Formula  Symmetry  System  experiment  Theory  Remark  Result
Mo$_2$S$_2$SeTe  P3m1, #156  +2% uniaxial strain along [11-20], other dimensions held  -  HSE06  -  theoretical band gap E$_g$ 0.58 eV
AgFeHf2F11  C2/m  -  -  r2SCAN  -  highest spin moment of any atom 3.740 Bohr magnetons
HfTiSiGe  Pmm2  -  -  r2SCAN+rVV10  -  DOS near E$_F$ (about ±0.2 eV) 0.454 states/eV per atom
WMo$_3$  P$\bar{1}$, #2  -  -  PBEsol  -  theoretical band gap E$_g$ 0.00 eV
KH2PO3S  Cm  -  -  PBEsol  -  lowest optical-branch frequency at the BZ center (negative for an imaginary mode) 82.93 1/cm; ε$_∞$ (isotropic average) 2.797; n$_∞$ (orientational average) 1.672
SnSi$_5$C$_6$  C2, #5  at 5 GPa  -  GLLB-SC  -  theoretical smallest direct gap 2.643 eV
GaSb$_2$  Pa$\bar{3}$, #205  -  -  MACE-MPA-0 (machine-learned potential)  without LO-TO splitting  maximum zone-center phonon frequency (no LO-TO splitting) 149 1/cm
Ca$_2$NH  P$\bar{6}$m2, #187  at 6 GPa  Ca2NH (Fd-3m) at ambient pressure: volume = 16.28 Å³/atom (293 K, diffraction)  PBEsol  -  mean atomic volume 16.0 Å³/atom
Ni$_2$GeSi  P2$_1$/m, #11  -  -  PBEsol  -  DOS near E$_F$ (about ±0.4 eV) 0.285 states/eV per atom
BiSb  R3m, #160  +1.5% uniaxial strain along [0001]  -  LDA  without LO-TO splitting  maximum zone-center phonon frequency (no LO-TO splitting) 125 1/cm
Ta$_2$SiGe  Pmm2, #25  +0.5% uniaxial strain along [010]  -  PBE  -  DOS near E$_F$ (about ±0.2 eV) 0.365 states/eV per atom; average v$_F$ 6.802 10⁵ m/s
SnO$_2$  P3$_2$21, #154  -  SnO2 (cassiterite, P42/mnm): static permittivity = 14 (natural mineral grains)  PBEsol  -  static ε$_r$ 8.5